Calculated properties

Q: What does PET-OMAD-S (machine-learned potential) give for trigonal Sn5Ge4Si3 in P3m1, no. 156 (remark: without LO-TO splitting)?
A: The highest phonon wavenumber at q = 0 (without LO–TO splitting) is 357 1/cm.

Q: What does HSE06 give for orthorhombic Y2RuNiZn in Imm2, no. 44 (remark: without LO-TO splitting)?
A: The highest phonon wavenumber at q = 0 (without LO–TO splitting) is 205 1/cm.

Task: estimate the r2SCAN+rVV10 result for orthorhombic ScInTe3 in Cmc21, no. 36.
Answer: electron effective mass m* 0.48 mₑ

Task: estimate the PBEsol result for tetragonal ordered Ga0.75Al0.25N in I-42m, no. 121 (-1.2% biaxial strain in the (001) plane).
Answer: calculated min. direct gap 2.336 eV
Experimentally, Ga0.75Al0.25N (alloy, P63mc) has a band gap of 3.95 eV (film, 106 nm, 300 K, spectroscopic ellipsometry).

Task: estimate the HSE06 result for tetragonal ScPd4ZnGa2 in P4/mmm, no. 123.
Answer: elastic modulus C33 168.1 GPa, elastic modulus C44 61.98 GPa, Poisson's ratio from the Hill-averaged bulk and shear moduli 0.381, longitudinal wave speed c_L in a polycrystal 4.566 km/s, transverse wave speed c_T in a polycrystalline solid 2.004 km/s and Θ_D (elastic) 272.0 K

Q: What does PBEsol give for Lu3CoNi2 in P4/mmm?
A: The magnetization M is 0.1 μB/atom.

Task: estimate the PET-OMat-S (machine-learned potential) result for cubic CdO in Fm-3m, no. 225 (-1.6% uniaxial strain along [001]).
Answer: E_strain 1.275 meV/atom and uniaxial tensile stress (negative in compression) -1.873 GPa

Task: estimate the PBEsol result for ScGa2AlN4 in P3m1.
Answer: electron effective mass m* 0.24 mₑ

Q: What does r²SCAN give for trigonal SrMg5As4 in P-3m1, no. 164 (on the lattice of SrMg5P4)?
A: The average nearest-neighbor distance is 2.650 angstrom and the first-shell ⟨d⟩ at the As site is 2.666 angstrom.

Task: estimate the CAM-B3LYP result for triclinic CsKSb2SSe3 in P1, no. 1 (-2.25% biaxial strain in the (001) plane).
Answer: calculated band gap E_g 4.8 eV

Task: estimate the PBEsol result for Rb4SSe in P4/mmm (-0.5% biaxial strain in the (001) plane).
Answer: lowest optical phonon frequency at Γ (imaginary shown as negative) 48.71 1/cm, average high-frequency dielectric constant 3.346, long-wavelength index of refraction (isotropic average) 1.829 and birefringence (n_e − n_o) 0.002

Q: What does HSE06 give for tetragonal ZnCuSnSiAs4 in I-4, no. 82?
A: The E_f is -0.1 eV atom⁻¹.